First-principles data

We ran DD-RSH-CAM on GaAl₆ScN₈ [P3m1, no. 156] (uniaxially strained by +3.6% along [0001], zero transverse strain) and found that its computed minimum direct band gap is 4.786 eV and its 50th-percentile optical transition energy is 10.34 eV.
We ran HSE06+D3 on ZrAs₂O₆F₂ [P3̄m1, no. 164] (remark: doubtful: it relaxed to a cell whose proportions differ from the given one's by over 8%) and found that its computed minimum direct band gap is 5.875 eV.
We ran M06-HF on Zn₂Hg₂CdTe₅ [R3m, no. 160] and found that its computed minimum direct band gap is 5.688 eV.
When BaTa2Se2S4 [Cm] (at 0.5 GPa) is calculated with r²SCAN0, the computed minimum direct band gap is 2.703 eV.
We ran rev-vdW-DF2 on C₁₆H₄F₁₀N₄ [P1̄, no. 2] (at 2 GPa) and found that its computed minimum direct band gap is 2.004 eV.
When Ag₂Te₃ [Fdd2, no. 43] (+1.8% [001]/[100] shear strain) is calculated with HSE06, the computed minimum direct band gap is 0.950 eV.
When C₅N₄ [R3c, no. 161] is calculated with r²SCAN+D3(BJ), the computed minimum direct band gap is 6.126 eV.
When C₁₂H₁₄Cl₂N₂O₈ [P1̄, no. 2] (at 3 GPa) is calculated with evGW@r²SCAN, the computed minimum direct band gap is 6.946 eV.
We ran GW (G₀W₀@r²SCAN) on VAl₃O₇ [R3m, no. 160] (keeping the Ga₃VO₇ lattice) and found that its computed minimum direct band gap is 6.137 eV.
When C₆Cl₄S₄ [P2₁/c, no. 14] (uniaxially strained by +2.4% along [001], zero transverse strain) is calculated with DD-r²SCANH, the computed minimum direct band gap is 3.266 eV.
When GaAlPAs [Pmm2] is calculated with QSGW, the computed minimum direct band gap is 2.360 eV and the 50th-percentile optical transition energy is 5.364 eV.
When Al₂InP₂As [Imm2, no. 44] is calculated with PBE0, the computed minimum direct band gap is 2.855 eV.
We ran HSE06+D3 on C₁₀H₈N₂ [P2₁/c, no. 14] and found that its computed minimum direct band gap is 4.223 eV.
When trisilver phosphate [P4̄3m, no. 215] is calculated with HSE06, the computed minimum direct band gap is 2.923 eV.
When HgCa₂O₂Cl₂ [C2/m, no. 12] is calculated with DD-RSH-CAM, the computed minimum direct band gap is 6.632 eV.
When Chevrel-phase Mo₃S₄ (uniaxial strain ∥ [11̄00]: -1.5%) is calculated with non-SCC DFTB+LJ (tight binding), the computed minimum direct band gap is 0.173 eV.
When Hf₇Ca₂O₁₆ [R3̄, no. 148] is calculated with SOGGA, the computed minimum direct band gap is 4.339 eV.
We ran GW (G₀W₀@PBEsol) on Ag₂CaBaTe₂F₂ [P4mm, no. 99] and found that its computed minimum direct band gap is 2.179 eV.
We ran B3LYP on ZrSn₂O₄ [P4₂/mbc, no. 135] (keeping the Sn₂TiO₄ lattice) and found that its computed minimum direct band gap is 2.962 eV, its c11 is 93.75 GPa, its c12 is 96.60 GPa, its c13 is 52.37 GPa, its c33 is 220.5 GPa and its c44 is 19.96 GPa.
When C₄H₁₂F₄O₂Te₂Pb₂ [P1̄, no. 2] (at 4.5 GPa) is calculated with DD-RSH-CAM, the computed minimum direct band gap is 5.426 eV.
We ran PBEsol on monoclinic TaBiBa₂O₆ (under biaxial strain of -3% in the (010) plane) and found that its computed minimum direct band gap is 2.371 eV. Experimentally, TaBiBa2O6 (R-3) has a band gap of 3.2 eV (film, 40 nm, optical absorption).
We ran HSE06+D3 on monofluorosilane [P2₁/c, no. 14] (+1.5% [001]/[010] shear strain) and found that its computed minimum direct band gap is 7.632 eV, its ΔE vs. the undeformed cell is -0.144 meV/atom and its shear stress τ is 0.028 GPa.
We ran HSE06 on Ba₂SiOSe₃ [P2₁/m, no. 11] and found that its computed minimum direct band gap is 3.427 eV.
We ran GW (G₀W₀@HSE06) on AlScAg₂S₂Te₂ [C2, no. 5] (keeping the Ag₂AlGaS₂Te₂ lattice) and found that its computed minimum direct band gap is 2.561 eV.